Simulation summary

Q: What does HSE03 give for a (11-20)-oriented rhombohedral Be3CdS3Se surface (space group #160) (3.6 Å film)?
A: The IP is 6.97 eV.

Task: estimate the r2SCAN result for the (110) surface of zinc-blende AlP (space group F-43m) (7.7 Å film).
Answer: IP 6.03 eV

Q: What does r2SCAN give for a (11-20)-oriented delafossite CuInO2 surface (5.0 Å film)?
A: The IP is 4.60 eV.

In the lab, WS2 (R3m) shows an ionisation energy of 5.74 eV (film, 1 layer).
Q: What does PBE+D3(BJ) give for a nanosheet of 3R-WS2 (5 layers) (remark: doubtful)?
A: The IP is 4.83 eV.

Q: What does HSE06@PBE give for the (10-11) surface of alpha-Al2O3 (space group R-3c) (7.9 Å film)?
A: The IP is 8.73 eV.

Task: estimate the vdW-DF-cx result for a (001)-oriented monoclinic Al4GeO8 surface (space group #12) (22.7 Å film).
Answer: IP 6.71 eV

Q: What does PBE give for the (010) surface of ScCu3In2O6 (space group C2/m) (14.8 Å film)?
A: The IP is 4.28 eV.

Task: estimate the r2SCAN result for a nanosheet of rhombohedral CrSiTe3 (space group #148) (1 layer).
Answer: IP 5.15 eV

Q: What does PBEsol give for the (11-20) surface of In2Ga3As5 (space group R3m) (6.2 Å film)?
A: The IP is 4.99 eV.

Task: estimate the r2SCAN result for the (100) surface of GeSiO4 (space group Cmmm) (12.3 Å film).
Answer: IP 8.46 eV

Q: What does PBEsol give for a (11-20)-oriented trigonal GaAlN2 surface (space group #156) (9.4 Å film)?
A: The IP is 5.87 eV.

Task: estimate the PBE result for a neutral sulfur monovacancy in a sheet of MoS2 (36-atom cell).
Answer: IP 5.83 eV

Task: estimate the HSEsol result for a (010)-oriented monoclinic Sc2GeHfO7 surface (space group #8) (13.2 Å film).
Answer: IP 7.80 eV

Q: What does HSE06@PBE give for a (100)-oriented orthorhombic SnSiO4 surface (space group #31) (8.9 Å film)?
A: The IP is 7.77 eV.

Task: estimate the HSE06 result for a (100)-oriented orthorhombic GaAl4Sb5 surface (space group #44) (6.5 Å film).
Answer: IP 5.29 eV

Q: What does PBE0@PBE give for a (100)-oriented tetragonal HfZr4O10 surface (space group #87) (8.0 Å film)?
A: The IP is 5.58 eV.

As measured, AgCl (Fm-3m) has an ionisation energy of 6 eV (photoemission threshold).
Task: estimate the rSCAN result for a (10-10)-oriented hexagonal AgCl surface (space group #186) (14.6 Å film).
Answer: IP 6.69 eV

Task: estimate the LDA result for the (001) surface of NaO3Br (space group P213) (13.3 Å film).
Answer: IP 7.08 eV

Q: What does LDA give for a nanosheet of monoclinic MoSSe (space group #8) (1 layer)?
A: The IP is 5.71 eV.

Task: estimate the HSE06@PBE result for a nanosheet of trigonal Mg4H2O5 (space group #164) (2 layers).
Answer: IP 4.98 eV

Q: What does r2SCAN give for a nanosheet of rhombohedral NiClBr (space group #160) (2 layers) (remark: doubtful)?
A: The IP is 6.24 eV.

Task: estimate the r2SCAN result for a (100)-oriented tetragonal KMgBi surface (space group #129) (7.3 Å film).
Answer: IP 3.69 eV

Q: What does PBEsol give for a (11-20)-oriented trigonal InGaPSb surface (space group #156) (6.3 Å film)?
A: The IP is 4.91 eV.

In the lab, GaN (P63mc) shows an ionisation energy of 7.5 eV (p-type; sum of electron affinity and band gap).
Q: What does PBE give for a (10-10)-oriented GaN surface (11.0 Å film)?
A: The IP is 5.70 eV.

Task: estimate the rev-vdW-DF2 result for a nanosheet of monoclinic ZrSn2Se6 (space group #12) (2 layers).
Answer: IP 6.03 eV

Task: estimate the PBE+D3(BJ) result for a nanosheet of monoclinic InGaSe2 (space group #6) (1 layer).
Answer: IP 5.81 eV

Q: What does PBE give for the (010) surface of MgZnO2 (space group C2/m) (6.0 Å film)?
A: The IP is 4.95 eV.

Q: What does vdW-DF-cx give for a (11-20)-oriented trigonal Al4PAs2Sb surface (space group #156) (10.2 Å film)?
A: The IP is 4.91 eV.

Task: estimate the PBEsol result for a (010)-oriented monoclinic Al6P4SbAs surface (space group #8) (17.9 Å film).
Answer: IP 5.08 eV

Q: What does LDA give for a sheet of BiSbTe3?
A: The IP is 5.34 eV.

Task: estimate the PBE result for a (010)-oriented monoclinic ZrWN2O2 surface (space group #7) (5.1 Å film).
Answer: IP 7.24 eV

Task: estimate the PBE result for a sheet of GaTe.
Answer: IP 5.31 eV